MACE-MPA-0 (machine-learned potential) run on hexagonal ScRh3 (P63/mmc, hexagonal) finished: E_f = -0.59 eV atom⁻¹ [measured: ScRh3 (Pm-3m): formation enthalpy -0.536 eV per atom (give or take 0.015, by direct synthesis calorimetry)]
hybrid DFT (HSE06) run on hexagonal LaCaNi4In2 (P-6m2, hexagonal) finished: E_f = -0.31 eV atom⁻¹